Simulation summary

According to DFT-PBEsol, the Zn$_{In}$ defect in InCuFe$_{2}$Se$_{4}$ (space group I-42m, tetragonal) (substituted fraction x = 1/4) has a calculated largest E$_{g}$ near the Fermi energy of 0.314 eV and a calculated E$_{gap}$ (HOMO-LUMO) of 0.000 eV. According to DFT (LDA), the La$_{Y}$ defect (site 2 of 3) in Y$_{3}$Sc$_{2}$InN$_{6}$ (space group Cm, monoclinic) (substituted fraction x = 1/6) has a calculated largest E$_{g}$ near the Fermi energy of 0.526 eV and a calculated E$_{gap}$ (HOMO-LUMO) of 0.526 eV. According to HSE06+D3(BJ), Ge substituting for N (4-fold site) in N2H3I3 (space group P21/m) (1 in 8) has a calculated largest E$_{g}$ near the Fermi energy of 0.824 eV, a calculated E$_{gap}$ (HOMO-LUMO) of 0.135 eV, a net magnetic moment of the simulation cell (spin only) of 1 μ_B and a largest on-site spin moment of 0.313 μ_B. According to DFT-PBEsol, the neutral P$_{As}$ defect (site 2 of 4) in Al$_{2}$PAs (space group R3m, rhombohedral) (supercell of 48 atoms) has a calculated largest E$_{g}$ near the Fermi energy of 1.210 eV and a calculated E$_{gap}$ (HOMO-LUMO) of 1.210 eV. As measured, undoped As2S3 (amorphous) has an optical gap of 2.34 eV (optical absorption). According to HSE06+D3(BJ), Zn substituting for As (site 1 of 4) in anorpiment (As2S3) (space group P-1) (1 in 16) has a calculated largest E$_{g}$ near the Fermi energy of 2.507 eV and a calculated E$_{gap}$ (HOMO-LUMO) of 0.000 eV. According to DFT-r2SCAN, the Tl$_{Sn}$ defect in Sn$_{6}$SiO$_{8}$ (space group I-4m2, tetragonal) (substituted fraction x = 1/12) has a calculated largest E$_{g}$ near the Fermi energy of 1.368 eV and a calculated E$_{gap}$ (HOMO-LUMO) of 0.000 eV. According to B3LYP, the N$_{O}$ defect (2-fold site) in Ca$_{3}$Ga$_{2}$O$_{6}$ (space group I4/mmm, tetragonal) (dopant: N, 8.33%) (remark: doubtful: the cell isn't fully relaxed) has a calculated largest E$_{g}$ near the Fermi energy of 1.693 eV, a calculated E$_{gap}$ (HOMO-LUMO) of 1.693 eV, a net magnetic moment of the simulation cell (spin only) of 1 μ_B and a largest on-site spin moment of 0.649 μ_B. According to DFT-HSE06, the P$_{Se}$ defect in MgPb$_{2}$S$_{2}$Se (space group I4/mmm, tetragonal) (substituted fraction x = 1/5) (remark: doubtful: the cells may be in different spin or electronic states, so their differences needn't come from the stated change) has a calculated largest E$_{g}$ near the Fermi energy of 1.460 eV. At the HSEsol level, the neutral Ga$_{Al}$ defect (next to 1 As and 3 Sb) in Ga$_{2}$Al$_{2}$AsSb$_{3}$ (space group P1, triclinic) (supercell of 32 atoms) shows a calculated largest E$_{g}$ near the Fermi energy of 0.968 eV and a calculated E$_{gap}$ (HOMO-LUMO) of 0.968 eV. According to DFT-HSE06, Cs$_{2}$LiAlCl$_{6}$ (space group P-3m1, trigonal) has a calculated largest E$_{g}$ near the Fermi energy of 6.121 eV and a calculated E$_{gap}$ (HOMO-LUMO) of 6.121 eV. At the DFT-PBEsol level, the Zn$_{Mg}$ defect in MgHfN$_{2}$ (space group I4$_{1}$/amd, tetragonal) (substituted fraction x = 1/8) shows a calculated largest E$_{g}$ near the Fermi energy of 0.801 eV and a calculated E$_{gap}$ (HOMO-LUMO) of 0.801 eV. As measured, undoped ZnCu2GeS4 (orthorhombic, Pmn21) has a band gap of 2.1 eV. At the DFT-HSE06 level, boron on the germanium site (B_{Ge}) in wurtzite-stannite ZnCu2GeS4 (space group Pmn2_1) (sublattice concentration 1/4) shows a calculated largest E$_{g}$ near the Fermi energy of 1.918 eV and a calculated E$_{gap}$ (HOMO-LUMO) of 0.000 eV. According to DFT (LDA), the B$_{Ge}$ defect (site 2 of 2) in Ag$_{4}$CdGe$_{2}$S$_{7}$ (space group Cc, monoclinic) (substituted fraction x = 1/4) has a calculated largest E$_{g}$ near the Fermi energy of 0.770 eV and a calculated E$_{gap}$ (HOMO-LUMO) of 0.000 eV. As measured, KTaO3 (Pm-3m) has a band gap of 3.5 eV (n-type). According to BLYP, KTaO3 (space group Pm-3m) has a calculated largest E$_{g}$ near the Fermi energy of 2.086 eV and a calculated E$_{gap}$ (HOMO-LUMO) of 2.086 eV. At the DFT-PBEsol level, Ga substituting for Mg in MgZn2WN4 (space group I-42m) (1 in 5) shows a calculated largest E$_{g}$ near the Fermi energy of 2.346 eV and a calculated E$_{gap}$ (HOMO-LUMO) of 0.000 eV. According to HISS, BaNiSe$_{2}$O$_{8}$ (space group R-3, rhombohedral) has a calculated largest E$_{g}$ near the Fermi energy of 6.372 eV, a calculated E$_{gap}$ (HOMO-LUMO) of 6.372 eV and a largest on-site spin moment of 1.804 μ_B. At the DFT-HSE06 level, the neutral H$_{i}$ defect in In$_{2}$Ga$_{4}$AlSb$_{7}$ (space group Imm2, orthorhombic) (supercell of 28 atoms) shows a calculated largest E$_{g}$ near the Fermi energy of 0.513 eV and a calculated E$_{gap}$ (HOMO-LUMO) of 0.000 eV. In experiments on undoped HfO2 (monoclinic, P21/c), the band gap is 5.8 eV. According to mBEEF, Sn substituting for Hf in monoclinic HfO2 (space group P21/c) (1 in 8) has a calculated largest E$_{g}$ near the Fermi energy of 4.180 eV and a calculated E$_{gap}$ (HOMO-LUMO) of 4.180 eV. At the DFT-HSE06 level, a 2D slab of CuBiSeTe shows a calculated largest E$_{g}$ near the Fermi energy of 0.887 eV and a calculated E$_{gap}$ (HOMO-LUMO) of 0.887 eV. At the DFT-HSE06 level, Si substituting for As (site 2 of 3) in In4Al3P4As3 (space group Cm) (1 in 9) shows a calculated largest E$_{g}$ near the Fermi energy of 1.105 eV and a calculated E$_{gap}$ (HOMO-LUMO) of 0.000 eV. At the DFT-HSE06 level, Cu$_{2}$CdSnTe$_{4}$ (space group I-42m, tetragonal) (remark: doubtful) shows a calculated largest E$_{g}$ near the Fermi energy of 0.670 eV. At the HISS level, the neutral V$_{S}$ defect (site 2 of 3) in Pb$_{6}$S$_{5}$Te (space group C2/m, monoclinic) (supercell of 36 atoms) shows a calculated largest E$_{g}$ near the Fermi energy of 0.688 eV and a calculated E$_{gap}$ (HOMO-LUMO) of 0.688 eV. At the r2SCAN50 level, the Sb$_{As}$ defect (site 5 of 6) in Ga$_{5}$BAs$_{6}$ (space group P1, triclinic) (substituted fraction x = 1/24) shows a calculated largest E$_{g}$ near the Fermi energy of 3.400 eV and a calculated E$_{gap}$ (HOMO-LUMO) of 3.400 eV. At the GW (G0W0 from PBE) level, the Br$_{Cl}$ defect (site 3 of 3) in Pb$_{2}$PdCl$_{6}$ (space group P2$_{1}$/c, monoclinic) (dopant: Br, 4.17%) shows a calculated largest E$_{g}$ near the Fermi energy of 3.019 eV and a calculated E$_{gap}$ (HOMO-LUMO) of 3.019 eV. According to SCAN0, a neutral Al vacancy (site 5 of 5) in InGa2Al5N8 (space group P3m1) (64-atom cell) (remark: doubtful) has a calculated largest E$_{g}$ near the Fermi energy of 0.897 eV. According to DFT-PBEsol, a neutral In vacancy in In2GaAl4P7 (space group Imm2) (28-atom cell) (remark: doubtful) has a calculated largest E$_{g}$ near the Fermi energy of 0.799 eV. According to TM, a neutral O vacancy (next to 1 Ge, 1 Hf and 1 Si) in HfGeSi2O8 (space group Immm) (36-atom cell) has a calculated largest E$_{g}$ near the Fermi energy of 2.469 eV and a calculated E$_{gap}$ (HOMO-LUMO) of 2.469 eV. In the lab, undoped BaZrO3 (perovskite, Pm-3m) shows a band gap of 5.0 eV (powder, optical spectroscopy). At the DFT-HSE06 level, Sn substituting for Zr in BaZrO3 (space group I4/mcm) (1 in 8) (remark: doubtful) shows a calculated largest E$_{g}$ near the Fermi energy of 4.864 eV and a calculated E$_{gap}$ (HOMO-LUMO) of 4.864 eV. As measured, ZnTe (P63mc) has a band gap of 2.3 eV (nanostructure, micro-photoluminescence of single nanowires at room temperature). According to HISS, the Hg$_{Zn}$ defect in hexagonal ZnTe (space group P6$_{3}$mc, hexagonal) (substituted fraction x = 1/18) has a calculated largest E$_{g}$ near the Fermi energy of 2.470 eV and a calculated E$_{gap}$ (HOMO-LUMO) of 2.470 eV. According to HISS+SOC, Cu$_{2}$HgSiSeTe$_{3}$ (space group Cm, monoclinic) has a calculated largest E$_{g}$ near the Fermi energy of 0.975 eV and a calculated E$_{gap}$ (HOMO-LUMO) of 0.975 eV. At the DFT (LDA) level, the Ge$_{Al}$ defect (site 5 of 5) in In$_{2}$GaAl$_{5}$As$_{8}$ (space group Pm, monoclinic) (substituted fraction x = 1/10) shows a calculated largest E$_{g}$ near the Fermi energy of 0.268 eV and a calculated E$_{gap}$ (HOMO-LUMO) of 0.000 eV. According to DFT-PBEsol, the B$_{Be}$ defect in wurtzite-derived BeSiN$_{2}$ (substituted fraction x = 1/8) has a calculated largest E$_{g}$ near the Fermi energy of 4.697 eV and a calculated E$_{gap}$ (HOMO-LUMO) of 0.000 eV.